{"formula": "O5 P1 W1", "sg": "C2/c, no. 15", "xc": "r2SCAN+U", "V_zz at the W nucleus [×10²¹ V/m²]": 7.41, "electric field gradient asymmetry η at the tungsten nucleus": 0.84, "V_zz at the P nucleus [×10²¹ V/m²]": 1.61, "electric field gradient asymmetry η at the phosphorus nucleus": 0.99}
{"formula": "Ga3 Ir1 Zr3", "sg": "Cmcm, no. 63", "xc": "r²SCAN", "DOS(E_F) (with SOC) [per eV per atom]": 0.53}
{"formula": "In3 Ni2 Pt1 Y3", "sg": "P6̄2m, no. 189", "xc": "r²SCAN", "interband ε_2 averaged over 800–2500 nm": 26}
{"formula": "Fe1 Nb5 W4", "sg": "P4/mmm, no. 123", "xc": "r²SCAN", "mean atoms-in-molecules (AIM) basin volume for Nb [Å3]": 14.5, "mean atoms-in-molecules (AIM) basin volume for W [Å3]": 19.2, "mean atoms-in-molecules (AIM) basin volume for Fe [Å3]": 15.2}
{"formula": "Ti7Ga3", "sg": "C2/m", "xc": "r²SCAN", "max. atomic-sphere spin moment m_s [μB]": 0.81}
{"formula": "Mo7 Nb1", "sg": "P4/mmm, no. 123", "xc": "r²SCAN", "σ_abs/V for a small spherical nanoparticle in water at λ = 400–700 nm [μm²/μm³]": 9.5, "σ_abs/V for a small spherical nanoparticle in water at λ = 700–1350 nm [μm²/μm³]": 4.0}
{"formula": "C₅H₃Ag₂N₂O₅V", "sg": "P1̄, no. 2", "xc": "r2SCAN+rVV10", "magnetic moment [μB/atom]": 0.00}
{"formula": "double perovskite Ba₂ScSbO₆", "xc": "HSE", "calculated bandgap energy [eV]": 5.35, "experiment": "band gap 4.2 eV (powder, diffuse reflectance)"}
{"formula": "Cd2TeSe", "sg": "P-4m2", "xc": "r2SCAN+rVV10 shifted to the HSE06 gap", "calculated onset energy in excess of the band gap E_g [eV]": 0.05, "threshold energy for direct absorption of 10 per micrometer [eV]": 2.87, "α_dir(589 nm) [per μm]": 5.7, "maximum theoretical PV efficiency for a 0.5-micrometer-thick absorber (direct absorption only) [%]": 31.4}
{"formula": "C₂₄H₂₄MnN₆O₈S₂", "sg": "P1̄, no. 2", "xc": "r2SCAN+rVV10", "shear modulus [GPa]": 11.0, "Young modulus [GPa]": 29.1, "Poisson's ratio ν": 0.32, "density [g cm⁻³]": 1.80, "bulk modulus of elasticity [GPa]": 19.7, "universal anisotropy index A^U": 7.5}
{"formula": "MgAgAs-type TmAuSn", "xc": "r²SCAN", "average Bader charge of Tm [e]": 1.70, "average Bader charge of Au [e]": -1.57, "average Bader charge of Sn [e]": -0.13}
{"formula": "Ir5 Ta1 Ti4", "sg": "P4/mmm, no. 123", "xc": "r²SCAN", "resistivity–mean free path product along the worst axis [×10⁻¹⁶ Ω m²]": 13.0}
{"formula": "Ba1 Na1 Nd1 O9 Si3", "sg": "P2₁2₁2₁, no. 19", "xc": "r²SCAN", "electron effective mass along [100] [m_0]": 0.46, "electron effective mass along c [m_0]": 0.47, "effective mass of electrons along the crystallographic b axis [m_0]": 0.47}
{"formula": "La4 Sc1", "sg": "R3̄m, no. 166", "xc": "r²SCAN", "atomic volume [Å^3/atom]": 35.3}
{"formula": "Ca2 Ce1 Cl8", "sg": "C2/m, no. 12", "xc": "r2SCAN+rVV10", "atomic volume [Å^3/atom]": 27.2}
{"formula": "Al3 Pd4 Y2 Zn1", "sg": "P4̄m2, no. 115", "xc": "r²SCAN", "number of 4d electrons per yttrium atom in filled states": 1.9, "mean energy of the filled yttrium 4d states measured from the Fermi level [eV]": -2.33, "number of 4d electrons per palladium atom in filled states": 9.4, "mean energy of the filled palladium 4d states measured from the Fermi level [eV]": -3.75, "number of 3d electrons per zinc atom in filled states": 10, "mean energy of the filled zinc 3d states measured from the Fermi level [eV]": -7.36}
{"formula": "Mg5In4", "sg": "I4/mmm", "xc": "r²SCAN", "number of 5s electrons per indium atom in filled states": 1.5, "mean energy of the filled indium 5s states measured from the Fermi level [eV]": -5.27, "number of 5p electrons per indium atom in filled states": 2.7, "mean energy of the filled indium 5p states measured from the Fermi level [eV]": -3.07}
{"formula": "Ba2 In1 Mg4 Si3", "sg": "P4̄m2, no. 115", "xc": "r²SCAN", "mean atoms-in-molecules (AIM) basin volume for Ba [Å3]": 28.5, "mean atoms-in-molecules (AIM) basin volume for Mg [Å3]": 7.7, "mean atoms-in-molecules (AIM) basin volume for In [Å3]": 37.0, "mean atoms-in-molecules (AIM) basin volume for Si [Å3]": 42.7}
{"formula": "Ag1 Co2 Zr6", "sg": "Immm, no. 71", "xc": "r²SCAN", "magnetic moment [μB/atom]": 0.00}
{"formula": "beta-NaFeO2-type MgSiN₂", "xc": "r²SCAN", "B/G ratio": 1.64, "v_l [km s⁻¹]": 10.4, "transverse sound velocity [km s⁻¹]": 6.01, "mean sound speed [km s⁻¹]": 6.67, "Debye temperature (Θ_D) [K]": 904, "κ_min [W m-1 K-1]": 2.6, "experiment": "longitudinal speed of sound 10.33 km/s (polycrystal), transverse speed of sound 5.99 km/s (polycrystal), mean speed of sound 6.65 km/s (polycrystal), Debye temperature 900 K (polycrystal, from elastic constants)"}
{"formula": "Br3 Cl1 Ge2", "sg": "C2/m, no. 12", "xc": "HSE", "calculated smallest direct band-gap energy E_g,dir [eV]": 2.98, "calculated energy gap including spin-orbit interaction [eV]": 2.93}
{"formula": "La2Zn4Al3Sn", "sg": "P-4m2", "xc": "r²SCAN", "N_5d(E_F) of La in states/(eV·La atom)": 0.45, "N_4f(E_F) of La in states/(eV·La atom)": 0.11, "N_3d(E_F) of Zn in states/(eV·Zn atom)": 0.009, "N_3p(E_F) of Al in states/(eV·Al atom)": 0.26, "N_5s(E_F) of Sn in states/(eV·Sn atom)": 0.094, "N_5p(E_F) of Sn in states/(eV·Sn atom)": 0.21}
{"formula": "C1 Sc1 Te1 Y1", "sg": "P3̄m1, no. 164", "xc": "r²SCAN", "reflectance trough wavelength [nm]": 440, "dip reflectance [%]": 30}
{"formula": "Ag3 La1 Zn2", "sg": "Cmcm, no. 63", "xc": "r²SCAN", "formation energy per atom [eV per atom]": -0.23}